DFT results

| Crystal | Symmetry | Case | Functional | Remark | Result | lab value |
|---|---|---|---|---|---|---|
| ZrS | P4/nmm | -2.25% biaxial strain in the (001) plane | rev-vdW-DF2 | - | volume 17.6 Å³/atom | unstrained ZrS (P4/nmm): volume = 19.88 Å³/atom (diffraction) |
| YInAlN3 | Imm2 | - | PBEsol | - | theoretical minimum direct band gap 1.367 eV | - |
| Pb3GeSSe2Te | - | 2D sheet, -0.75% uniaxial strain along the shortest lattice vector | PBEsol | - | CBM effective mass 0.14 m_0 | - |
| Co2NiMn | I4/mmm | - | revPBE | - | DOS within ~0.2 eV of EF 1.394 states/eV per atom; mean Fermi velocity ⟨vF⟩ 2.074 10⁵ m/s; degree of spin polarisation around EF -40.48 %; maximum local spin moment 2.976 μ_B | - |
| GeSi3O8 | C2/m | -1% (100) biaxial strain | revPBE+D3(BJ) | - | CBM effective mass 0.45 m_0 | - |
| NiSi2 | Fm-3m | +3% biaxial strain in the (001) plane, other dimensions held | PET-MAD-S 1.6 (machine-learned potential) | - | lowest q = 0 optical phonon frequency ν_opt (minus sign if imaginary) 273.5 cm⁻¹ | - |
| In3GaSe2S2 | R3m | +2.4% (0001) biaxial strain | r2SCAN+D3(BJ) | - | strain perpendicular to the (0001) plane -1.778 % | - |
| NaLaHf2O6 | I-42m | +1% (110) biaxial strain | r2SCAN | - | volume 13.4 Å³/atom | - |
| YLuO3 | P63/mmc | - | MACE-MPA-0 (machine-learned potential) | - | ΔEf -3.72 eV/atom | - |
| Ge2SSe | Pmc21 | - | rVV10 | - | bulk modulus K 30 GPa | - |
| Ti3Mo3Co7 | R3m | +1.5% (11-20) biaxial strain | EAM (force field) | - | volume 14.0 Å³/atom | - |
| SiGe5N8 | Pm | [001] axis strained uniaxially by +1.5% | r2SCAN+D3(BJ)-ATM | - | volume 12.0 Å³/atom | - |
| WSeS | P-3m1 | +2.4% uniaxial strain along [1-100], other dimensions held | vdW-DF-C09 | - | theoretical VBM–CBM gap 0.59 eV | WSeS (P3m1): optical gap = 1.84 eV (film, 1 layer, photoluminescence band centre) |
| Sc7BN8 | Cmmm | - | PET-OMAD-S (machine-learned potential) | - | ΔEf -1.58 eV/atom | - |
| InGaSSe | P3m1 | - | HSE06 | - | theoretical minimum direct band gap 1.593 eV | - |
| Mn4SeTe3 | P4mm | - | vdW-DF-cx | not the ground state | volume 20.6 Å³/atom | - |
| Cu2InScO4 | P-3m1 | - | r2SCAN | - | lowest q = 0 optical phonon frequency ν_opt (minus sign if imaginary) 45.07 cm⁻¹ | - |
| Ni6BPb2 | P-62m | - | rVV10 | - | theoretical VBM–CBM gap 0.00 eV | - |
| VPbS2 | P63/mmc | - | PBEsol | - | ΔEf -0.83 eV/atom | - |
| BaAg2O2 | P-3m1 | - | PBE | - | lowest q = 0 optical phonon frequency ν_opt (minus sign if imaginary) 51.74 cm⁻¹ | - |
| K2PtC2 | P-3m1 | shear strain of +5.4% between the [11-20] and [1-100] directions | PBEsol | - | total energy per atom referenced to zero strain 2.446 meV per atom; shear stress component 0.608 GPa | - |
| BiSb | P4/mmm | started as P4/mmm | PET-OMat-S (machine-learned potential) | - | volume 33.0 Å³/atom | - |
| InAl7N8 | Cm | [100] axis strained uniaxially by +0.8% | PBEsol | - | theoretical VBM–CBM gap 2.53 eV | - |
| InGaAlSb3 | P3m1 | [1-100] axis strained uniaxially by +2.25% | r2SCAN | - | volume 31.5 Å³/atom | - |
| Li2Ag4ZnPb | R-3m | (0001)-plane biaxial strain: -3.6%, cell clamped out of plane | RPBE+D3+SOC | - | DOS within ~0.2 eV of EF 0.270 states/eV per atom | - |
| Sc2AlN3 | P-3m1 | - | r2SCAN | - | bulk modulus K 228 GPa | - |
| ScBiO2Te | I4mm | -3% (110) biaxial strain | PBEsol | - | total energy per atom referenced to zero strain 19.45 meV per atom; half-trace of the in-plane stress tensor (compression negative) -5.937 GPa | - |
| W2CoB2 | Immm | +1% uniaxial strain along [100], other dimensions held | PBEsol | - | mean NN distance 2.101 angstrom; min. B–1NN distance 1.882 angstrom; distance from boron to the furthest atom in its first coordination sphere 2.075 angstrom | - |
| KEuPd5Cu5 | Cmm2 | +0.75% (001) biaxial strain | PBEsol | - | net magnetization 0.55 μB per atom | - |
| RbGeI3 | Pm-3m | at 2 GPa | PBE | - | lattice parameter a 5.807 angstrom; density 4.568 g cm⁻³; mean NN distance 3.144 angstrom; min. Ge–1NN distance 2.904 angstrom; distance from germanium to the furthest atom in its first coordination sphere 2.904 angstrom; relative change in volume ΔV/V0 -8.595 % | RbGeI3 (Pm-3m) at ambient pressure: a = 5.994 Å (diffraction) |
| Zr2NbV2Re | C2/m | +1.5% (010) biaxial strain | PBEsol | - | DOS within ~0.2 eV of EF 1.149 states/eV per atom; total energy per atom referenced to zero strain 5.414 meV per atom; half-trace of the in-plane stress tensor (compression negative) 3.380 GPa | - |
| ScTaO4 | Cmc21 | - | PBEsol | doubtful | harmonic mean of the directional hole effective masses 1.455 m_0 | - |